According to GFN1-xTB (tight binding), InGa$_{4}$AlP$_{6}$ (No. 156) has a shear modulus (Hill average) of 36.41 GPa, a Young's modulus (Hill average) of 93.30 GPa, an elastic constant C11 of 121.4 GPa, an elastic constant C12 of 49.31 GPa, an elastic constant C13 of 37.09 GPa and an elastic constant C33 of 151.1 GPa.
When PbTiO3 (Pm-3m) is measured, the C11 is 234 GPa (cubic paraelectric, 783 K) and the C44 is 62 GPa (cubic paraelectric, 783 K). When PbTiO3 (P4mm) is measured, the Young's modulus is 81 GPa (298 K). At the PET-OMat-S (machine-learned potential) level, cubic perovskite PbTiO$_{3}$ shows a shear modulus (Hill average) of 89.18 GPa, a Young's modulus (Hill average) of 227.7 GPa, an elastic constant C11 of 277.3 GPa, an elastic constant C12 of 116.2 GPa and an elastic constant C44 of 95.48 GPa.
When Ti (P63/mmc) is measured, the shear modulus is 44.8 GPa (polycrystal, 298 K) and the transverse speed of sound is 3182 m/s (293 K). When Ti (hcp, P63/mmc) is measured, the Poisson's ratio is 0.34 and the longitudinal speed of sound is 6021 m/s (polycrystal). When Ti (α, hcp, P63/mmc) is measured, the Young's modulus is 116 GPa (annealed). At the CHGNet 0.3.0 (machine-learned potential) level, Ti (Fm-3m) shows a shear modulus (Hill average) of 6.06 GPa, a Young's modulus (Hill average) of 17.76 GPa, an energy relative to the hcp structure of -1.16 meV/atom, a Poisson's ratio (Hill average) of 0.465, a longitudinal speed of sound in a polycrystal of 4.485 km/s and a transverse speed of sound in a polycrystal of 1.153 km/s.
As measured, Sb (A7, R-3m) has a shear modulus of 20.7 GPa. As measured, Sb (R-3m) has a Young's modulus of 77.9 GPa (298 K), a transverse speed of sound of 1.73 km/s (293 K) and a Debye temperature of 207 K (calorimetric, low-temperature limit where available). As measured, Sb (α-As type, R-3m) has a Poisson's ratio of 0.25 and a longitudinal speed of sound of 3140 m/s. According to MACE-MPA-0 (machine-learned potential), bcc Sb has a shear modulus (Hill average) of 11.74 GPa, a Young's modulus (Hill average) of 33.21 GPa, a Poisson's ratio (Hill average) of 0.414, a longitudinal speed of sound in a polycrystal of 3.259 km/s, a transverse speed of sound in a polycrystal of 1.248 km/s and an elastic Debye temperature of 140.8 K.
At the SevenNet-l3i5 (machine-learned potential) level, TaSnS$_{2}$Te$_{2}$ (No. 44) (remark: doubtful: it relaxed to a cell whose proportions differ from the given one's by over 8%) shows a shear modulus (Hill average) of 2.63 GPa, a Young's modulus (Hill average) of 7.11 GPa, a Poisson's ratio (Hill average) of 0.350, a longitudinal speed of sound in a polycrystal of 1.501 km/s, a transverse speed of sound in a polycrystal of 0.721 km/s and an elastic Debye temperature of 74.61 K.
According to SevenNet-0 (machine-learned potential), BaPbHf$_{2}$O$_{6}$ (No. 123) has a shear modulus (Hill average) of 87.03 GPa, a Young's modulus (Hill average) of 222.1 GPa, an elastic constant C11 of 306.0 GPa, an elastic constant C12 of 97.03 GPa, an elastic constant C13 of 92.37 GPa and an elastic constant C33 of 309.3 GPa.
At the PET-MAD-S 1.6 (machine-learned potential) level, Bi$_{2}$P$_{2}$Se$_{3}$ (No. 166) (remark: doubtful: it relaxed to a cell whose proportions differ from the given one's by over 8%) shows a shear modulus (Hill average) of 9.28 GPa, a Young's modulus (Hill average) of 24.84 GPa, an elastic constant C11 of 58.74 GPa, an elastic constant C12 of 37.07 GPa, an elastic constant C13 of 15.78 GPa and an elastic constant C33 of 21.26 GPa.
According to MACE-MPA-0 (machine-learned potential), Nb$_{2}$MoSi$_{6}$ (No. 21) has a shear modulus (Hill average) of 147.7 GPa, a Young's modulus (Hill average) of 365.4 GPa, a Poisson's ratio (Hill average) of 0.237, a longitudinal speed of sound in a polycrystal of 8.576 km/s, a transverse speed of sound in a polycrystal of 5.037 km/s and an elastic Debye temperature of 685.4 K.
At the MACE-MPA-0 (machine-learned potential) level, Hf$_{5}$C$_{4}$N (No. 166) shows a shear modulus (Hill average) of 196.5 GPa, a Young's modulus (Hill average) of 477.4 GPa, an elastic constant C11 of 550.5 GPa, an elastic constant C12 of 153.2 GPa, an elastic constant C13 of 147.9 GPa and an elastic constant C33 of 514.6 GPa.
At the SevenNet-l3i5 (machine-learned potential) level, Ti$_{3}$TaO$_{8}$ (No. 71) shows a shear modulus (Hill average) of 93.52 GPa and a Young's modulus (Hill average) of 244.5 GPa.
In the lab, Ti5CN4 (alloy, Fm-3m) shows a Young's modulus of 451 GPa (298 K, sound velocity) and a Poisson's ratio of 0.212 (298 K, sound velocity). According to MACE-MPA-0 (machine-learned potential), Ti$_{5}$CN$_{4}$ (No. 12) has a shear modulus (Hill average) of 188.2 GPa, a Young's modulus (Hill average) of 456.6 GPa, a Poisson's ratio (Hill average) of 0.213, a longitudinal speed of sound in a polycrystal of 9.862 km/s, a transverse speed of sound in a polycrystal of 5.957 km/s and an elastic Debye temperature of 921.8 K.
At the PET-OMAD-S (machine-learned potential) level, SnGe$_{11}$ (No. 156) shows a shear modulus (Hill average) of 34.53 GPa, a Young's modulus (Hill average) of 86.42 GPa, an elastic constant C11 of 105.1 GPa, an elastic constant C12 of 35.85 GPa, an elastic constant C13 of 29.15 GPa and an elastic constant C33 of 123.0 GPa.